SCAN run on elemental iron (Fe) in Fm-3m, cubic (remark: doubtful) finished: magnetic moment = 2.82 μB/atom [experimental value: Fe (bcc α): saturation moment per atom 2.2 μB]
DFT (PBEsol) run on indium sesquioxide (In2O3) in C2/m, monoclinic, -0.5% uniaxial strain along [001] finished: V/N = 13.2 Å3/atom [experimental value: unstrained In2O3 (R-3c): volume 12.61 Å³/atom (diffraction)]
DFT (PBEsol) run on titanium (Ti) in Fm-3m, cubic finished: density of states at the Fermi level = 1.647 states/eV per atom, mean carrier speed at the Fermi energy = 3.616 10⁵ m/s, shear modulus (VRH average) = 38.31 GPa, Hill-averaged Young's modulus = 103.4 GPa, elastic stiffness c11 = 140.8 GPa, elastic stiffness c12 = 102.0 GPa [experimental value: Ti (P63/mmc): shear modulus 44.8 GPa (polycrystal, 298 K); Ti (α (hcp), P63/mmc): Young's modulus 107 GPa (298 K)]
PW91 run on InTe, sheet finished: electron affinity = 4.17 eV
DFT (PBEsol) run on chromium diselenide (CrSe2), two-dimensional structure (remark: not the ground state) finished: formation energy from the elements = -0.39 eV atom⁻¹
r2SCAN+D3(BJ) run on ordered W0.5Mo0.5S0.25Se1.75 in Pm, monoclinic, +1.5% biaxial strain in the (001) plane finished: calculated lowest direct bandgap = 1.360 eV
optB86b-vdW run on AgBSi in P63/mmc, hexagonal, at 10 GPa finished: N(E) within ~0.2 eV of EF = 0.145 states/eV per atom
TASK run on PbMgSe2 in P3m1, on the lattice of PbCdSe2 finished: orientationally averaged effective hole mass (harmonic average) = 1.052 m_e
DFT (PBEsol) run on alpha-LiBi, at 4 GPa finished: lowest optical-branch frequency at the BZ center (negative for an imaginary mode) = 230.2 cm⁻¹
DFT (r2SCAN) run on CuAu-ordered GaAs0.5P0.5 in P-4m2, tetragonal finished: V/N = 21.5 Å3/atom
PET-MAD-S 1.6+D3(BJ) (machine-learned potential) run on ordered TlGaS0.25Se1.75 in Pm, monoclinic finished: formation energy from the elements = -0.48 eV atom⁻¹
DFT-LDA run on ordered In0.25Ga0.75As in Amm2, orthorhombic finished: lowest optical-branch frequency at the BZ center (negative for an imaginary mode) = 46.39 cm⁻¹
PBE+D4 run on Al3PAsSb in Cm, monoclinic (remark: doubtful) finished: orientationally averaged effective hole mass (harmonic average) = 0.402 m_e
DFT (PBEsol) run on YCo2Si2 in I4/mmm, tetragonal, on the lattice of YCo2Ge2 finished: N(E) within ~0.2 eV of EF = 0.583 states/eV per atom
DFT (PBEsol) run on HfTi7N8 in P2/m finished: ⟨dNN⟩ (Hf site, 6-fold coordination) = 2.171 Å
DFT (PBEsol) run on Pb5C4Ge in R3m, rhombohedral (remark: doubtful: the cells may differ in a second way, such as a distortion that only some of them made, so their differences needn't come from the stated change) finished: a-axis length = 3.823 Å, lattice parameter c = 49.12 Å
DFT (PBE) run on ordered WGe0.5Si1.5 in Amm2, orthorhombic, -2% uniaxial strain along [100] finished: maximum first-shell W–neighbour separation r_max = 2.743 Å, strain averaged over the two transverse directions = 0.311 %
DFT (PBEsol) run on Si2CGe in P3m1, +0.5% biaxial strain in the (0001) plane finished: N(E) within ~0.4 eV of EF = 0.225 states/eV per atom, strain energy = 0.311 meV per atom, mean in-plane stress σ∥ (positive = tensile) = 0.765 GPa
DFT (PBEsol) run on lead(II) selenite (PbSeO3), two-dimensional structure, +1.5% biaxial strain in its plane finished: ionization energy = 6.00 eV
DFT (r2SCAN) run on 4H-ZnS in P63mc, -0.75% biaxial strain in the (0001) plane finished: calculated lowest direct bandgap = 2.780 eV [experimental value: unstrained ZnS (4H, P63mc): band gap 3.85 eV]
revPBE run on thallium lead triiodide (TlPbI3) in Pm-3m, cubic finished: elastic stiffness c44 = 2.29 GPa, polycrystalline Poisson's ratio ν (Hill average) = 0.329
GLLB-SC run on CuPt-ordered In0.5Ga0.5P in R3m, rhombohedral finished: calculated lowest direct bandgap = 1.485 eV [experimental value: band gap 1.8 eV (CuPt-ordered, 298 K, spontaneously ordered sample, approximate value)]
DFT (PBE) run on ZrTa2C2Si in P-3m1, trigonal finished: calculated bandgap energy = 0.00 eV
DFT (PBE) run on ordered Mg0.375Cd0.125Zn0.5S in Pm, monoclinic finished: calculated lowest direct bandgap = 2.200 eV